Simulation summary

[revPBE] Zr₂CSi in R3̄m: average DOS within approximately ±0.2 eV of the Fermi level = 0.369 states/eV per atom, average vF = 5.488 10⁵ m/s
[DFT-r2SCAN] KCaI₃ (potassium calcium iodide) in P4/mbm: conduction-band effective mass = 0.52 m_0
[SevenNet-0 (machine-learned potential)] Ba₂ZrPbO₆ in P4/mmm, +2% [001] uniaxial strain: E_strain = 3.758 meV per atom, stress along the uniaxial loading direction (positive for tension) = 3.666 GPa
[DFT-PBE] Be2YN2Cl in P-6m2: average volume per atom = 12 Å³ per atom
[PET-OMAD-S+D3(BJ) (machine-learned potential)] NbAs (niobium arsenide) in I4₁md, fixed NbP cell (remark: without LO-TO splitting): top zone-centre optical mode = 362 1/cm [measured: unstrained NbAs (non-centrosymmetric body-centred tetragonal (NbAs type), I41md): highest zone-centre phonon = 268.2 cm⁻¹ (single crystal, 300 K, polarized micro-Raman)]
[PET-OMat-S (machine-learned potential)] TiWO₅ in Pmn2₁, (001) in-plane biaxial strain of +1.6%: average volume per atom = 14 Å³ per atom
[PET-OMat-S (machine-learned potential)] AgInSe₂ (silver indium selenide) in P3m1 (remark: without LO-TO splitting): top zone-centre optical mode = 203 1/cm [measured: AgInSe2 (I-42d): highest zone-centre phonon = 219 cm⁻¹ (single crystal, polarised far-infrared reflectivity at room temperature)]
[DFT-PBE] ZrTi₃Si₃Ge in Pm, (001) in-plane biaxial strain of -4.5%: average DOS within approximately ±0.2 eV of the Fermi level = 0.398 states/eV per atom
[DFT-r2SCAN] LaBO₃ (lanthanum borate) in Pnma, at 6 GPa: calculated band gap Eg = 5.5 eV
[DFT-PBE] SnSiO4 in P2: hole effective mass mh* harmonically averaged over directions = 3.007 m_0
[DFT-PBE] RhPtPb₄ in Cmme, -1% [100] uniaxial strain: average volume per atom = 24 Å³ per atom
[DFT-PBE] ordered Mg₃P₁.₅As₀.₅ in R3̄m: conduction-band effective mass = 0.30 m_0
[DFT-PBEsol] bcc iron in Im3̄m: C12 = 168.4 GPa, C44 = 121.7 GPa, maximum atom-resolved spin moment = 2.103 μ_B [measured: C12 = 141 GPa (α, single crystal), C44 = 112 GPa (bcc, single crystal, 298 K), ordered moment = 2.2 μB (for Fe, polarized neutron diffraction)]
[DFT-PBE] NaMgAs in P6₃/mmc: average volume per atom = 23 Å³ per atom [measured: NaMgAs (P4/nmm): volume = 23.26 Å³/atom (diffraction)]
[DFT-PBEsol] Hf₃S₂Se₂Te₂, ultrathin sheet, isotropic in-plane strain of +0.5%: E_strain = 0.369 meV per atom, average in-plane stress σ2D (+ tensile, − compressive) = 0.363 N/m
[DFT-PBE] h-scandium nitride in P6₃/mmc (remark: doubtful): average electronic part of the relative permittivity = 8.034, orientationally averaged refractive index in the long-wavelength limit = 2.834 [measured: ScN (Fm-3m): electronic permittivity = 8.3 (film, spectroscopic ellipsometry), refractive index = 2.46]
[SevenNet-l3i5 (machine-learned potential)] K₂TaNbO₆ in R3m, -4.5% (112̄0) biaxial strain, out-of-plane dimension fixed: E_strain = 64.70 meV per atom, ⟨σ∥⟩ (tension positive) = -20.31 GPa
[DFT-PBEsol] Ta in Im-3m: ρ_calc = 17.03 g cm⁻³, average nearest-neighbour interatomic distance = 2.841 Å, a-axis lattice constant = 3.280 Å, average distance from the Ta site to its 8 nearest neighbors = 2.841 Å [measured: density = 16654 kg/m³, or 16.654 g/cm³ (bcc, 293 K), a = 3.3 Å (bcc, bulk)]
[PBE+D3(BJ)] In4Se3S in Cm, +1.5% biaxial strain in the (100) plane: longest Se–neighbour distance in the first coordination sphere = 2.682 Å, strain along the (100) plane normal = -1.231 %
[DFT (LDA)] Al₆PAs₃Sb₂ in Pmm2, +1.2% [010] uniaxial strain: average volume per atom = 24 Å³ per atom
[DFT-r2SCAN] Cd₃PBi in Cmme, at 2 GPa (remark: doubtful): average DOS within approximately ±0.2 eV of the Fermi level = 0.277 states/eV per atom
[DFT-PBE] KYCu₁₀ in P6/mmm: average DOS within approximately ±0.4 eV of the Fermi level = 0.410 states/eV per atom
[DFT-PBEsol] In₂GaAlAs₄ in P4̄m2: average volume per atom = 25 Å³ per atom
[SevenNet-0 (machine-learned potential)] Co2Br3I in P-6m2: formation energy = -0.1 eV/atom
[HSE06@PBE] HgZnSSe in R3m: calculated lowest direct band-gap energy E_dir = 1.220 eV
[r²SCAN+D3(BJ)] MoReSe₄ in Cm, fixed MoReTe₄ cell: average nearest-neighbour interatomic distance = 2.540 Å, average distance from the Se site to its 3 nearest neighbors = 2.558 Å
[DFT-PBE] PbSnZr₂O₆ in P4/mmm (remark: doubtful): hole effective mass mh* harmonically averaged over directions = 0.458 m_0
[DFT-PBEsol] InAlO₃ in R3c, +2% [11̄00] uniaxial strain: E_strain = 3.516 meV per atom, stress along the uniaxial loading direction (positive for tension) = 5.579 GPa
[DFT-PBEsol] Eu₂AgCuAs₂ in P6̄m2: maximum atom-resolved spin moment = 6.566 μ_B
[SCAN] Ta3Se4S2, sheet: average DOS within approximately ±0.2 eV of the Fermi level = 0.491 states/eV per atom
[DFT-PBE] ZB gallium arsenide: a-axis lattice constant = 5.768 Å, ρ_calc = 5.005 g cm⁻³, average nearest-neighbour interatomic distance = 2.498 Å, min. NN distance for Ga = 2.498 Å [measured: a = 5.653 Å (cubic zinc blende, XRD peak at bulk reference position), density = 5.317 g/cm³ (zincblende)]
[DFT-PBE] TiCu in C2/m: a-axis lattice constant = 12.77 Å, unit cell dimension b = 4.148 Å, unit cell dimension c = 6.597 Å, ρ_calc = 6.143 g cm⁻³, average nearest-neighbour interatomic distance = 2.527 Å, angle β between the conventional lattice vectors a and c = 120.5 deg [measured: TiCu (amorphous): density = 6.25 g/cm³]